hybrid DFT (HSE06) gives Pb2MgS3 (I4/mmm) (keeping the Pb2CdS3 lattice) a theoretical minimum direct energy gap of 1.859 eV. HLE16 gives CaCd2S3 (C2/m) (keeping the CaMg2S3 lattice) a theoretical minimum direct energy gap of 2.857 eV. hybrid DFT (HSE06) gives Cu2CrS4 (I-42m) a theoretical minimum direct energy gap of 1.438 eV. r²SCAN+rVV10 gives hexagonal SrNiO3 (P63/mmc) (at 9 GPa) a theoretical minimum direct energy gap of 1.790 eV. HSE06@PBE gives CdInBr3 (Pnma) (keeping the MgInBr3 lattice) a theoretical minimum direct energy gap of 2.816 eV. hybrid DFT (HSE06) predicts that In2Al5As4P3 (R3m) (2 GPa) has a theoretical minimum direct energy gap of 1.994 eV. GW (G₀W₀@PBE) gives MgCd2Zn3S6 (P3m1) (+1% biaxial strain parallel to (11-20)) a theoretical minimum direct energy gap of 2.386 eV. hybrid DFT (HSE06) gives HgS (R3m) (keeping the CdS lattice) a theoretical minimum direct energy gap of 0.478 eV. When unstrained HgS (P3121) is measured, the band gap is 2.0 eV (red form). PBEsol0 predicts that C8H4Cl2N2 (C2/c) (at 2 GPa) has a theoretical minimum direct energy gap of 4.096 eV. DFT (PBEsol) gives LuAlH6 (R-3m) a theoretical minimum direct energy gap of 2.560 eV. r²SCAN0 predicts that Sr6As3P (Cm) has a theoretical minimum direct energy gap of 2.349 eV. sX-LDA predicts that orthorhombic Cu2CdGeS4 ([001] axis strained uniaxially by -0.8%) has a theoretical minimum direct energy gap of 1.831 eV. Experimentally, unstrained Cu2CdGeS4 (orthorhombic wurtzite-like, Pmn21) has a band gap of 2.05 eV (quoted from earlier experiment). DFT (LDA) predicts that C8H28F10N4O2Ti2 (P21/c) (remark: not the ground state) has a theoretical minimum direct energy gap of 0.616 eV. hybrid DFT (HSE06) predicts that SrO2 (Pnma) (+0.5% biaxial strain parallel to (010)) has a theoretical minimum direct energy gap of 4.825 eV. hybrid DFT (HSE06) gives SrZnBiF (P4/nmm) (+0.5% biaxial strain parallel to (001)) a theoretical minimum direct energy gap of 0.437 eV, an elastic strain energy of 0.307 meV per atom and an average in-plane stress (tensile positive) of 0.437 GPa. MGGAC predicts that In6PSb5 (Pmm2) has a theoretical minimum direct energy gap of 0.779 eV. mTASK gives fcc Ar (Fm-3m) a theoretical minimum direct energy gap of 14.88 eV. Experiment gives it a band gap of 14.15 eV (fcc). rVV10 gives C12H12Cl12 (P-1) a theoretical minimum direct energy gap of 4.138 eV. TASK predicts that Sr2ZrO2Te2 (I4/mmm) has a theoretical minimum direct energy gap of 1.688 eV. DFT (PBEsol) gives delafossite CuInO2 a theoretical minimum direct energy gap of 0.691 eV. hybrid DFT (HSE06) gives Zn2OS (I-42d) a theoretical minimum direct energy gap of 2.561 eV. N12-SX gives Cs3Ag2I (P4/mmm) (+3% [100] uniaxial strain, lateral dimensions fixed) a theoretical minimum direct energy gap of 1.358 eV. HLE17 predicts that spinel Mg2GeO4 (7.5 GPa) has a theoretical minimum direct energy gap of 4.430 eV. Measurements on Mg2GeO4 (spinel, Fd-3m) find an optical gap of 5.1 eV (film, spectroscopic ellipsometry). MS1 gives Mg2AgAuSe4 (Cmmm) a theoretical minimum direct energy gap of 0.747 eV. HISS gives Ag4SnSiS6 (Cm) ([100]–[010] shear strain: +1.5%) a theoretical minimum direct energy gap of 1.653 eV, an elastic strain energy of 0.280 meV per atom and a shearing stress (τ) of 0.264 GPa. hybrid DFT (HSE06) predicts that Rb2MgZnF6 (Fm-3m) (keeping the Rb2MgCdF6 lattice) has a theoretical minimum direct energy gap of 7.483 eV. GFN1-xTB (tight binding) gives ordered Si0.2Ge0.8 (R-3m) (+1% biaxial strain parallel to (11-20)) (remark: doubtful: the gap is so narrow that the bands may be crossed or inverted) a theoretical minimum direct energy gap of 0.028 eV. In the lab, Si0.2Ge0.8 (hexagonal (lonsdaleite, 2H) random alloy, P63/mmc) shows a band gap of 0.57 eV (nanostructure, 4 K, photoluminescence). WC gives MgZnPb2P4O16 (C2/m) (keeping the MgZnSn2P4O16 lattice) a theoretical minimum direct energy gap of 1.175 eV. hybrid DFT (HSE06) predicts that LiHg2InSe2S2 (P-4) (+1% biaxial strain parallel to (001)) has a theoretical minimum direct energy gap of 1.535 eV. hybrid DFT (HSE06) predicts that ordered Mg0.5Hg0.5Te (Pmn21) ([010] axis strained uniaxially by -1.5%) has a theoretical minimum direct energy gap of 1.343 eV, a hole effective mass (harmonic mean over directions) of 0.407 mₑ, an elastic strain energy of 0.983 meV per atom and an applied uniaxial stress (σ > 0 for tension) of -0.607 GPa. hybrid DFT (HSE06) gives B2 CaO a theoretical minimum direct energy gap of 4.845 eV and a hole effective mass (harmonic mean over directions) of 0.726 mₑ. When CaO (NaCl structure, Fm-3m) is measured, the smallest direct gap is 6.88 eV (2 K, at X). hybrid DFT (HSE06) predicts that ordered Ge0.25Si0.75O2 (Cmmm) (keeping the SnSi3O8 lattice) has a theoretical minimum direct energy gap of 4.709 eV.